DFT results

Formula; Symmetry; Case; Functional; Result; lab value
MgTe; F-43m; -; r2SCAN0; computed minimum direct band gap 4.298 eV; band gap 3.5 eV (quoted in the Experimental column of Table 1)
In2Sb2S3Se3; R3m; +2% biaxial strain in the (0001) plane, other dimensions held; r2SCAN meta-GGA; computed minimum direct band gap 1.249 eV; -
MgCdZn2Te4; P-42m; -; HISS; computed minimum direct band gap 2.499 eV; -
hexagonal NaAlO₂ (sodium metaaluminate); P6₃/mmc; -; PBE0; computed minimum direct band gap 3.925 eV; -
trigonal Cd2 Mg1 S1 Se2; P3m1; -; WC; computed minimum direct band gap 0.883 eV; -
tetragonal MgC₂ (magnesium acetylide); P4₂/mnm; ε_biax = +1.6% in the (110) plane; sX-LDA; computed minimum direct band gap 3.610 eV; -
BaSr2Tl3Sn3H3; R3; -; HSE06 hybrid DFT; computed minimum direct band gap 0.194 eV; -
cubic cadmium telluride; -; ε_biax = -2% in the (110) plane; TASK; computed minimum direct band gap 1.874 eV; unstrained CdTe (zincblende, F-43m): band gap 1.49 eV (298 K, direct)
monoclinic Bi1 Nb1 O6 Sr2; C2/m; -; DD-RSH-CAM; computed minimum direct band gap 3.792 eV; -
monoclinic Cs5 F2 H3; C2/m; ε_biax = +1.2% in the (001) plane; HSE06 hybrid DFT; computed minimum direct band gap 3.905 eV; -
monoclinic Bi1 Na2 Te4 Y1; P2/m; ε_biax = -2% in the (100) plane; DSH; computed minimum direct band gap 2.301 eV; -
monoclinic Cu2 Ga2 S1 Se3; C2; at p = 1 GPa; GW (G0W0 from HSE06); computed minimum direct band gap 1.588 eV; CuGaS0.5Se1.5 (alloy, I-42d) at ambient pressure: band gap 1.87 eV (experimental value quoted from Samanta)
monoclinic Pb₃O₄ (lead(II,IV) oxide); P2₁/c; lattice parameters set to Sn₃O₄ values; vdW-DF3-opt1; computed minimum direct band gap 2.116 eV; -
rhombohedral Hg1 Mg3 Se2 Te2; R3m; -; HSE06 hybrid DFT; computed minimum direct band gap 1.228 eV; -
geikielite (magnesium metatitanate); R3̄; -; DD-r2SCANH; computed minimum direct band gap 5.992 eV; band gap 3.7 eV (geikielite)
tetragonal Cs1 H2 K4 Rb1 Te2; I4/mmm; under uniaxial strain of -4.5% in the [110] direction, other dimensions fixed; M08-SO; computed minimum direct band gap 4.649 eV; -
trigonal Y₂S₃ (yttrium(III) sulfide); P3̄m1; -; HSE12; computed minimum direct band gap 3.340 eV; Y2S3 (monoclinic, P21/m): band gap 2.58 eV
monoclinic Cd2 Mg1 Se3; Cc; -; HSE06 hybrid DFT; computed minimum direct band gap 2.193 eV; -
trigonal Cs1 F6 Li1 Pt1; P312; -; DD-RSH-CAM; computed minimum direct band gap 9.752 eV; -
CsAlSbH; R3m; on the lattice of RbAlSbH; HSE06 hybrid DFT; computed minimum direct band gap 2.659 eV; -
trigonal Ag1 H6 Rb2 Rh1; P3̄m1; ε_biax = -4.5% in the (0001) plane; HSE06 hybrid DFT; computed minimum direct band gap 3.435 eV; -
monoclinic Ca2 N3 V1; C2/c; -; HSEsol; computed minimum direct band gap 1.829 eV; -
wolframite InTaO4; P2/c; -; HSE06 hybrid DFT; computed minimum direct band gap 5.452 eV; -
rhombohedral H2 I1 La1; R3̄m; [112̄0], [11̄00] shear strain component = +4.5%; DFT-LDA; computed minimum direct band gap 2.321 eV; -
tetragonal Bi1 Cs2 F5 O1; I4mm; -; DFT-LDA; computed minimum direct band gap 1.796 eV; -
CuAu-ordered copper aluminium diselenide; -; [110] axis strained uniaxially by +0.8%; HSE06+D3; "computed minimum direct band gap 2.110 eV; elastic strain energy 0.159 meV/atom; tension-positive uniaxial stress 0.337 GPa"; unstrained CuAlSe2 (I-42d): band gap 2.67 eV (direct)
hexagonal Li1 Sb1 Sr1; P6̄m2; lattice parameters set to SrLiBi values; evGW0@r2SCAN; computed minimum direct band gap 1.891 eV; -
Cs2SeI4; I4/mmm; +1.2% biaxial strain in the (001) plane; HSE06 hybrid DFT; "computed minimum direct band gap 2.638 eV; elastic strain energy 0.492 meV/atom; average in-plane stress (tensile positive) 0.124 GPa"; -
trigonal Mo2 S1 Se7 W2; P3m1; -; r2SCAN+SOC; computed minimum direct band gap 0.570 eV; -
BiInSb2Se6; Cm; -; HSE06+D3(BJ); computed minimum direct band gap 1.159 eV; -
rhombohedral Lu1 Rb1 Te2; R3̄m; lattice parameters set to CsLuTe₂ values; DFT-LDA; computed minimum direct band gap 1.510 eV; -
orthorhombic Al1 Ga2 N1 P2; Imm2; ε_biax = -3% in the (001) plane; revPBE0; computed minimum direct band gap 1.588 eV; -